- YBiO4 [P2/c]: DFT-r2SCAN shear modulus μ 43 GPa, Young's modulus of elasticity 116 GPa
- Ti₃NbC₄ [Cmmm, no. 65]: r2SCAN+rVV10 shear modulus μ 211 GPa, Young's modulus of elasticity 506 GPa; vs experiment: Ti0.75Nb0.25C (alloy, Fm-3m): Young's modulus = 497 GPa (nanoindentation)
- ZrGe [Pnma]: DFT-r2SCAN shear modulus μ 76 GPa, Young's modulus of elasticity 191 GPa
- V₆RhSi [Pm3̄, no. 200]: r2SCAN+rVV10 shear modulus μ 107 GPa, Young's modulus of elasticity 276 GPa
- BeHgSn₂As₄ [I4̄2m, no. 121]: r2SCAN+rVV10 shear modulus μ 36 GPa, Young's modulus of elasticity 90 GPa
- CsVN₂ [Fd3̄m, no. 227]: DFT-r2SCAN shear modulus μ 50 GPa, Young's modulus of elasticity 132 GPa
- SrTa₄O₆ [P4/mmm, no. 123]: DFT-r2SCAN shear modulus μ 129 GPa, Young's modulus of elasticity 323 GPa
- ZnAlAsS [R3m, no. 160]: DFT-r2SCAN shear modulus μ 40 GPa, Young's modulus of elasticity 102 GPa
- Mg₂Al₂S₅ [P3̄m1, no. 164]: r2SCAN+rVV10 shear modulus μ 27 GPa, Young's modulus of elasticity 67 GPa
- MgCdSe2 [Pna21]: r2SCAN+rVV10 shear modulus μ 15 GPa, Young's modulus of elasticity 42 GPa
- InTa₂Se₄ [Imm2, no. 44]: r2SCAN+rVV10 shear modulus μ 27 GPa, Young's modulus of elasticity 69 GPa
- NbV₃O₈ [Cm, no. 8]: r2SCAN+U shear modulus μ 56 GPa, Young's modulus of elasticity 151 GPa
- AgAuTe4 [P2/c]: r2SCAN+rVV10 shear modulus μ 21 GPa, Young's modulus of elasticity 52 GPa
- GeSe2 [Fd-3m]: DFT-r2SCAN shear modulus μ 24 GPa, Young's modulus of elasticity 61 GPa; vs experiment: GeSe2 (amorphous): shear modulus = 11 GPa, Young's modulus = 27.5 GPa
- dihafnium selenide [Pnnm, no. 58]: r2SCAN+rVV10 shear modulus μ 73 GPa, Young's modulus of elasticity 186 GPa
- MgSb₂ [I4₁22, no. 98]: DFT-r2SCAN shear modulus μ 15 GPa, Young's modulus of elasticity 38 GPa
- BiSnTe₃ [R3m, no. 160]: r2SCAN+rVV10 shear modulus μ 10 GPa, Young's modulus of elasticity 27 GPa
- Ho₃GaTe₂ [Immm, no. 71]: r2SCAN+rVV10 shear modulus μ 38 GPa, Young's modulus of elasticity 96 GPa
- Ca2TiO4 [Pbam]: DFT-r2SCAN shear modulus μ 80 GPa, Young's modulus of elasticity 202 GPa
- SbTeS [C2/m, no. 12]: r2SCAN+rVV10 shear modulus μ 12 GPa, Young's modulus of elasticity 32 GPa
- Ce3Sn5 [Cmcm]: DFT-r2SCAN shear modulus μ 25 GPa, Young's modulus of elasticity 65 GPa
- TiPtZn₂ [F4̄3m, no. 216]: DFT-r2SCAN shear modulus μ 33 GPa, Young's modulus of elasticity 93 GPa
- CaLa₂In₃ [P3̄m1, no. 164]: r2SCAN+rVV10 shear modulus μ 24 GPa, Young's modulus of elasticity 62 GPa
- Sr4TlSn3 [Pmm2]: DFT-r2SCAN shear modulus μ 24 GPa, Young's modulus of elasticity 58 GPa
- Ba5SbI4 [I4/m]: r2SCAN+rVV10 shear modulus μ 13 GPa, Young's modulus of elasticity 34 GPa
- Sr₄Cu₂O₇ [Cmmm, no. 65]: r2SCAN+U shear modulus μ 32 GPa, Young's modulus of elasticity 82 GPa
- KPb₄S₅ [I4/m, no. 87]: r2SCAN+rVV10 shear modulus μ 21 GPa, Young's modulus of elasticity 55 GPa
- Mg₂HgF₆ [P3̄1m, no. 162]: DFT-r2SCAN shear modulus μ 28 GPa, Young's modulus of elasticity 76 GPa
- SrTi₂O₅ [C2, no. 5]: DFT-r2SCAN shear modulus μ 65 GPa, Young's modulus of elasticity 169 GPa
- HoPt2 [Fd-3m]: DFT-r2SCAN shear modulus μ 83 GPa, Young's modulus of elasticity 215 GPa
- Ba₃In₃N₅ [C2/c, no. 15]: DFT-r2SCAN shear modulus μ 26 GPa, Young's modulus of elasticity 69 GPa
- Ca₂HgTl [Amm2, no. 38]: DFT-r2SCAN shear modulus μ 18 GPa, Young's modulus of elasticity 46 GPa